Simulation summary

Formula; Space group; Case; Method; Remark; Result; experiment
Sc3IrC4; C2/m; -; r²SCAN; -; cell volume per atom 11.6 Å³/atom; volume 11.57 Å³/atom (diffraction)
VMo2O6; P4_2/mnm; -; HSE06; -; "calculated smallest direct gap 0.80 eV; theoretical density 5.87 g/cm3"; -
InGaAsP; R3m; (11-23) face; r²SCAN; -; specific surface energy 0.71 J/m2; -
LaMoO3; Pnma; temperature: 300; Boltzmann equation in r²SCAN+U; without scattering by spins; "r2SCAN+U BTE lattice thermal conductivity κ_lat at 300 K, averaged over x, y and z 5.23 W/m·K; smallest principal value of the lattice thermal conductivity tensor at 300 K from the Boltzmann transport equation with r²SCAN+U 5.01 W/m·K; ratio of maximum to minimum directional lattice thermal conductivity at 300 K from the Boltzmann transport equation with r2SCAN+U 1.08"; -
InPS4; I-4; -; B3LYP; -; total magnetic moment per atom 0.00 μB/atom; -
PuNi3-type ThFe3; R-3m; -; r²SCAN; -; "theoretical density 10.13 g/cm3; E_compound − E_competing phases 57 meV/atom; cohesion energy 4.92 eV per atom; density of states at the Fermi energy 0.90 per eV per atom"; -
SrGaSn; P63/mmc; (0001) surface; r²SCAN; -; specific surface energy 0.80 J/m2; -
AgCd2InS4; Pmn2_1; carriers: holes; HSE06 with spin-orbit coupling where it matters, at 300 K; -; valence-band DOS effective mass md* from HSE06 1.44 m_0; -
Mg2Sn2As3P; C2; -; r²SCAN; -; bulk modulus B 56 GPa; -
zinc antimonate; P4_2/mnm; temperature: 300, mass of: Zn, mass: 121.8; Boltzmann equation in r²SCAN, with Zn's mass set to 121.8; -; "r2SCAN Boltzmann-transport lattice thermal conductivity κ_lat at 300 K, averaged over x, y and z, with the mass of one element artificially changed 14.73 W/m·K; largest principal value of the r2SCAN BTE lattice thermal conductivity tensor at 300 K with the mass of one element artificially altered 15.34 W/m·K; smallest principal component of the lattice thermal conductivity tensor at 300 K from the Boltzmann transport equation with r²SCAN and a modified mass for one element 14.42 W/m·K; lattice thermal conductivity anisotropy κ_max/κ_min at 300 K with one element's mass changed (BTE, r2SCAN) 1.06; orientationally averaged lattice thermal conductivity κl at 300 K with monoisotopic elements and mass substitution on one species (Peierls–Boltzmann equation, r2SCAN) 15.32 W/m·K; mean phonon Γ/ω at 300 K (r2SCAN BTE, atomic mass of one species altered) 0.93 %"; -
InAl2F9; P-3c1; (11-20) surface; r²SCAN; -; specific surface energy 0.97 J/m2; -
CaAl2Si2-type BaMg2As2; P-3m1; -; r²SCAN+rVV10; -; ΔEf -1.15 eV per atom; -
mercury(II) tellurite; P-1; gap: HSE06, wavelength: 589, thickness: 500; an independent-particle absorption spectrum (r²SCAN, shifted to HSE06's gap); -; "calculated blueshift of the optical absorption onset from the electronic band gap 0.29 eV; n at 589 nm 2.21; optical anisotropy Δn (589 nm) 0.048"; -
Cu3GaTe4; I-42m; -; r²SCAN+rVV10; -; total magnetic moment per atom 0.00 μB/atom; -
ordered Hf0.8Ti0.2C; I4/m; -; the bands' velocities (r²SCAN, with PBEsol's spin-orbit correction); -; plasma frequency (r2SCAN, with any SOC correction) 3.35 eV; -
CdAsP; C2; -; r²SCAN+rVV10; -; "modulus of rigidity (G) 25 GPa; Young's modulus 65 GPa"; -